When BGaP2 (space group P-4m2, No. 115) is calculated with PBEsol, the volume per atom is 15.5 Å3/atom.

Experimentally, YRh (Pm-3m) has a volume of 19.77 Å³/atom (diffraction). We ran PBEsol on CsCl-type YRh and found that its volume per atom is 19.4 Å3/atom.

Experiment gives Sn (Fd-3m) a volume of 34.19 Å³/atom (diffraction). When alpha-Sn is calculated with PBE, the volume per atom is 37.0 Å3/atom.

When CdZnS2 (space group P3m1, No. 156) is calculated with r2SCAN, the volume per atom is 22.4 Å3/atom.

When B3As2Sb (space group I-4m2, No. 119) is calculated with LDA, the volume per atom is 14.6 Å3/atom.

We ran PBEsol on Ta2Si (space group I4/mcm, No. 140) ((110) biaxial strain, ε = +1%) and found that its volume per atom is 16.0 Å3/atom.

When Ti2RuAl (space group P3m1, No. 156) is calculated with r2SCAN+SOC, the volume per atom is 15.7 Å3/atom.

When InAlN2 (space group R3m, No. 160) is calculated with PBE, the volume per atom is 13.3 Å3/atom.

When AlBP2 (space group R3m, No. 160) is calculated with PBE, the volume per atom is 16.2 Å3/atom.

When Li2S (Fm-3m) is measured, the volume is 15.62 Å³/atom (diffraction). When antifluorite Li2S (space group Fm-3m) is calculated with PBEsol, the volume per atom is 15.1 Å3/atom.

Experiment gives NaAlSi (P4/nmm) at ambient pressure a volume of 21.03 Å³/atom (diffraction). When NaAlSi (space group P4/nmm, No. 129) (at 2 GPa) is calculated with PBEsol, the volume per atom is 19.6 Å3/atom.

When TaWCo6 (space group P-6m2) is calculated with WC, the volume per atom is 11.4 Å3/atom.

We ran PBE on In4P3N (space group P-43m, No. 215) and found that its volume per atom is 23.5 Å3/atom.

We ran PET-OMat-S (machine-learned potential) on B6P (space group R-3m, No. 166) and found that its volume per atom is 8.8 Å3/atom.

When Pt3Al (space group I4/mcm) is calculated with PET-OMAD-S (machine-learned potential), the volume per atom is 14.5 Å3/atom.

In the lab, CdS (F-43m) shows a volume of 24.81 Å³/atom (diffraction). When CdS (space group Cmc21) is calculated with PBE, the volume per atom is 25.9 Å3/atom.

When LuAuGe (P63mc) is measured, the volume is 19.68 Å³/atom (diffraction). We ran MACE-MPA-0 (machine-learned potential) on LuAuGe (space group P6_3mc, No. 186) and found that its volume per atom is 20.2 Å3/atom.

When unstrained ZnS (F-43m) is measured, the volume is 19.78 Å³/atom (diffraction). When zincblende ZnS (-0.8% [111] uniaxial strain) is calculated with PBEsol, the volume per atom is 19.1 Å3/atom.

In the lab, LaP (Fm-3m) at ambient pressure shows a volume of 27.34 Å³/atom (diffraction). We ran PBEsol on rocksalt LaP (space group Fm-3m, No. 225) (at 8 GPa) and found that its volume per atom is 24.5 Å3/atom.

In the lab, HgTe (F-43m) at ambient pressure shows a volume of 33.50 Å³/atom (diffraction). We ran PET-OMAD-S+D3(BJ) (machine-learned potential) on HgTe (space group F-43m) (at 6 GPa) and found that its volume per atom is 30.2 Å3/atom.

In experiments on BN (F-43m), the volume is 5.91 Å³/atom (diffraction). When wurtzite BN is calculated with PET-MAD-S 1.6 (machine-learned potential), the volume per atom is 5.9 Å3/atom.

We ran RPBE on Hf2TiZrN4 (space group I-4m2, No. 119) and found that its volume per atom is 11.6 Å3/atom.

We ran vdW-DF on CuAgI2 (space group P-4m2, No. 115) and found that its volume per atom is 35.3 Å3/atom.

In the lab, LaS (Fm-3m) shows a volume of 25.08 Å³/atom (diffraction). We ran PBE on rocksalt LaS and found that its volume per atom is 25.5 Å3/atom.